We ran PET-OMat-S (machine-learned potential) on Al2BiO6Sc (#146) and found that its V/N is 10.7 Å³/atom.

We ran SevenNet-l3i5 (machine-learned potential) on cubic spinel O4SiZn2 and found that its V/N is 10.1 Å³/atom. In experiments on O4SiZn2 (R-3), the volume is 12.52 Å³/atom (diffraction).

When Al4Ni2W3 (#21) is calculated with LDA, the V/N is 13.7 Å³/atom.

When Al3As2Ga2P3 (#160) is calculated with LDA, the V/N is 20.8 Å³/atom.